Compound  Symmetry  Functional  Remark  Highest optical phonon frequency at Γ [cm^-1]  experimental value
TbPO4  I41/amd  PET-OMat, harmonic, on a structure that the potential relaxed and DFT didn't  without LO-TO splitting  1008  highest zone-centre phonon 1048 cm⁻¹ (295 K, micro-Raman)
rutile-type F2Zn  -  r2SCAN, harmonic  without LO-TO splitting  521  highest zone-centre phonon 522 cm⁻¹ (rutile, single crystal, B2g, Raman)
trippkeite As2CuO4  -  vdW-DF2  without LO-TO splitting  681  highest zone-centre phonon 806.4 cm⁻¹ (tetragonal trippkeite (schafarzikite type), 295 K, Raman spectroscopy)
xenotime YPO4  I41/amd  r2SCAN, harmonic  without LO-TO splitting  1057  highest zone-centre phonon 1056 cm⁻¹ (295 K, micro-Raman)
AlCTi2 MAX phase  No. 194  DFT (r2SCAN)  without LO-TO splitting  651  -
ε-FeSi  -  PBEsol, harmonic, on the crystal relaxed again in that  without LO-TO splitting  476  highest zone-centre phonon 454 cm⁻¹ (cubic B20, single crystal, 4 K, far-infrared reflectivity)
Ag2O4W  No. 34  PET-MAD, harmonic, on a structure that the potential relaxed and DFT didn't  without LO-TO splitting  875  Ag2O4W (Fd-3m): highest zone-centre phonon 912 cm⁻¹ (powder, micro-Raman)
Cu3N  No. 221  MS2  without LO-TO splitting  678  Cu3N (cubic anti-ReO3, Pm-3m): highest zone-centre phonon 629.1 cm⁻¹ (film, FTIR reflectivity and transmissivity)
MAX-phase CGeV2  -  optB86b-vdW  without LO-TO splitting  682  -
delafossite CuFeO2  No. 166  PBE+D3  without LO-TO splitting  631  highest zone-centre phonon 692 cm⁻¹ (delafossite 3R rhombohedral, single crystal, 300 K, polarized micro-Raman)
B3 AlAs  -  BEEF-vdW  without LO-TO splitting  346  highest zone-centre phonon 363 cm⁻¹ (zinc blende, Raman)
FeMo2O8Rb  No. 164  r2SCAN+rVV10  without LO-TO splitting  979  -
orthorhombic K3S4Sb  -  optB86b-vdW  without LO-TO splitting  357  highest zone-centre phonon 390 cm⁻¹ (powder, Raman)
chalcopyrite GeP2Zn  -  r2SCAN, harmonic  without LO-TO splitting  394  highest zone-centre phonon 399 cm⁻¹ (optical phonon spectroscopy)
rock-salt CaSe  Fm-3m  r2SCANh  without LO-TO splitting  181  highest zone-centre phonon 168 cm⁻¹ (single crystal, infrared reflection)
EuGeKS4  No. 4  revPBE  without LO-TO splitting  380  -
Cs2O4S  No. 62  r2SCAN0  without LO-TO splitting  1188  -
zinc-blende BP  No. 216  PBE0  without LO-TO splitting  846  highest zone-centre phonon 794 cm⁻¹ (zinc blende, 300 K, Raman scattering)
B1 IK  -  PET-OMAD, harmonic, on a structure that the potential relaxed and DFT didn't  without LO-TO splitting  93  IK (Fm-3m): highest zone-centre phonon 101 cm⁻¹ (film, far-infrared transmission)
ClO3Rb  No. 160  PET-MAD, harmonic, on a structure that the potential relaxed and DFT didn't  without LO-TO splitting  935  -
tetragonal BiBrO  -  B3LYP  it relaxed far from the starting structure; without LO-TO splitting  499  -
PtSe2  No. 164  vdW-DF2  without LO-TO splitting  199  -
S3Ti  No. 11  PET-OMAD, harmonic, on a structure that the potential relaxed and DFT didn't  without LO-TO splitting  531  highest zone-centre phonon 559 cm⁻¹ (type B, Ag diatomic stretching mode, Raman scattering)
w-AlN  -  revPBE+D3  without LO-TO splitting  731  AlN (F-43m): highest zone-centre phonon 646 cm⁻¹ (film, infrared spectroscopic ellipsometry)
SrBi2Nb2O9  Cmc21  DFT (LDA)  without LO-TO splitting  890  -
B1 CrN  -  optB88-vdW  without LO-TO splitting  537  CrN (Fm-3m): highest zone-centre phonon 403 cm⁻¹ (film, 300 K, far-infrared ellipsometry)
rock-salt FRb  -  HSEsol  without LO-TO splitting  152  highest zone-centre phonon 156 cm⁻¹ (far-infrared reflection)
schafarzikite (FeO4Sb2)  -  r2SCAN+U, harmonic  without LO-TO splitting  731  highest zone-centre phonon 709 cm⁻¹ (polarised Raman)
Mn3O4  No. 141  hybrid DFT (HSE06)  without LO-TO splitting  675  highest zone-centre phonon 660 cm⁻¹ (tetragonal spinel, single crystal, 300 K, Raman scattering)
O4VY  No. 141  vdW-DF-cx  without LO-TO splitting  894  highest zone-centre phonon 891.1 cm⁻¹ (Raman)
K3YF6  P21/c  revTPSS  without LO-TO splitting  447  -
fluorite-type F2Sr  -  PET-MAD, harmonic, on a structure that the potential relaxed and DFT didn't  without LO-TO splitting  285  highest zone-centre phonon 383 cm⁻¹ (fluorite, 300 K)